Calculations on Pt3RhBa4Si3Sb in R3 with r2SCAN meta-GGA yield a formation energy of -1.03 eV/atom.

Calculations on Cu2Pt in Pmmm with r2SCAN meta-GGA yield a formation energy of -0.15 eV/atom.

With r2SCAN meta-GGA, we obtain for Al9Ba2 in Cmcm a formation energy of -0.23 eV/atom.

Calculations on Cs3Sc8Zr4O8N8 in R-3m with r2SCAN+rVV10 yield a formation energy of -2.66 eV/atom.

Calculations on TiSi2N4 in P-3m1 with HSE06 hybrid DFT yield a formation energy of -1.23 eV/atom.

Calculations on Nb2Zr4Sc4KC9F2 in R-3m with r2SCAN+rVV10 yield a formation energy of -1.22 eV/atom.

Calculations on Y4Lu6Te15 in C2/m with r2SCAN+D4 yield a formation energy of -1.58 eV/atom.

Calculations on SnNbTaC in R-3m with r2SCAN meta-GGA yield a formation energy of -0.43 eV/atom.

Calculations on MoAs2S in P-1 with HSE06+D3 yield a formation energy of -0.42 eV/atom.

With r2SCAN meta-GGA, we obtain for Ti5Au2N4 in R-3m a formation energy of -1.51 eV/atom.

Calculations on Ba2SrMgTa2O9 in P3m1 with r2SCAN meta-GGA yield a formation energy of -3.31 eV/atom.

Calculations on GaAlO3 in R-3 with r2SCAN meta-GGA yield a formation energy of -2.68 eV/atom.

Calculations on Ni6AsSe2 in P-62m with DFT (PBEsol) yield a formation energy of -0.14 eV/atom.

Calculations on Ta7AlC8 in Fm-3m with r2SCAN meta-GGA yield a formation energy of -0.57 eV/atom.

With r2SCAN meta-GGA, we obtain for Ni4YSi in Cmmm a formation energy of -0.59 eV/atom.

With r2SCAN+rVV10, we obtain for CsNa2TaP8 in P4/nnc a formation energy of -0.41 eV/atom.

With r2SCAN meta-GGA, we obtain for Ni3Cu in Pm-3m a formation energy of 0.05 eV/atom.

With DFT (PBEsol), we obtain for Ru3Y5 in P6_3/mcm a formation energy of -0.27 eV/atom.

Calculations on Ca2Lu2Si2O9 in P21/c with r2SCAN meta-GGA yield a formation energy of -3.48 eV/atom.

Calculations on BeZn4HgTe6 in P-42_1m with r2SCAN+rVV10 yield a formation energy of -0.45 eV/atom.

Calculations on InMn2SbO6 in R3 with r2SCAN+U yield a formation energy of -1.91 eV/atom.

With r2SCAN meta-GGA, we obtain for SnGeO4 in Cmmm a formation energy of -1.79 eV/atom.

With DFT-LDA, we obtain for VNb4Ti4Na2N11 in R-3m a formation energy of -1.57 eV/atom.

With r2SCAN+rVV10, we obtain for Mo2N3 in P-3m1 a formation energy of -0.45 eV/atom.

Calculations on Sn3Cd4PbLi8Te16 in Pm with r2SCAN+rVV10 yield a formation energy of -0.62 eV/atom.

Calculations on TiZn2ON2 in P6_3mc with HSE06 hybrid DFT yield a formation energy of -1.16 eV/atom.

Calculations on In12Ga11Si2P23 in P3m1 with r2SCANh yield a formation energy of -0.39 eV/atom.

With r2SCAN meta-GGA, we obtain for Ti2CrO5 in Cmcm a formation energy of -2.97 eV/atom.

Measurements on PtSc (Pm-3m) find a formation enthalpy of -209.6 kJ/mol. With r2SCAN meta-GGA, we obtain for CsCl-type PtSc a formation energy of -1.30 eV/atom.

Calculations on AlInO3 in R3c with HSE06 hybrid DFT yield a formation energy of -2.33 eV/atom.

With r2SCAN+rVV10, we obtain for Nb2LiS4 in R-3m a formation energy of -1.40 eV/atom.

With r2SCAN+rVV10, we obtain for InMg2NaTe4 in Pmn2_1 a formation energy of -0.86 eV/atom.